Simulation summary

| Compound | Space group | System | Functional | Remark | Total magnetic moment per atom [μ_B/atom] | experiment |
|---|---|---|---|---|---|---|
| orthorhombic MnOF | Pnma, No. 62 | (100) in-plane biaxial strain of -1.5%, no out-of-plane cell relaxation | rev-vdW-DF2 | - | 1.33 | - |
| 1T-chromium diselenide | - | -0.75% (0001) biaxial strain | DFT (r2SCAN) | - | 0.77 | - |
| monoclinic PdRuCo<sub>8</sub> | P2/m, No. 10 | -1% (010) biaxial strain | DFT-PBEsol | - | 1.32 | - |
| tetragonal Sr<sub>2</sub>FeTaO<sub>6</sub> | P4/mmm, No. 123 | uniaxial strain ε = -0.8% along [100] | DFT (r2SCAN) | - | 0.47 | - |
| Cr3AgN | P-4m2 | - | DFT (r2SCAN) | - | 0.00 | - |
| CuAl2SiO6 | P-3m1 | - | PBE+D3(BJ) | - | 0.10 | - |
| cubic cobalt gallate (CoGa<sub>2</sub>O<sub>4</sub>) | Fd-3m, No. 227 | - | vdW-DF-cx | - | 0.00 | - |
| tetragonal Fe<sub>2</sub>Co<sub>6</sub>NiSi<sub>3</sub> | I4/mmm, No. 139 | - | vdW-DF-cx | - | 0.99 | - |
| VNbO4 | Cmmm | -4.5% uniaxial strain along [100], other dimensions held | DFT-PBEsol | - | 0.30 | - |
| cubic perovskite barium ruthenium trioxide | Pm-3m, No. 221 | - | DFT-PBEsol | doubtful | 0.34 | saturation moment per atom = 0.16 μB (3C cubic perovskite) |
| orthorhombic Fe<sub>2</sub>Co | Fmmm, No. 69 | - | DFT (r2SCAN) | - | 2.38 | - |
| orthorhombic FeCoPdCu | Pmmm, No. 47 | -3% (001) biaxial strain | DFT-PBEsol | - | 1.20 | - |
| triclinic BaMnP<sub>2</sub>O<sub>7</sub> | P-1, No. 2 | - | PBE+U | - | 0.00 | - |
| tetragonal MnPd<sub>2</sub>Al | I4/mmm, No. 139 | - | hybrid DFT (HSE06) | not the ground state | 0.00 | - |
| Fe3CoNi8 | P2/m | +0.75% uniaxial strain along [001] | DFT (LDA) | - | 1.29 | - |
| MnCdCu4Si2Se8 | Pm | - | hybrid DFT (HSE06) | - | 0.31 | - |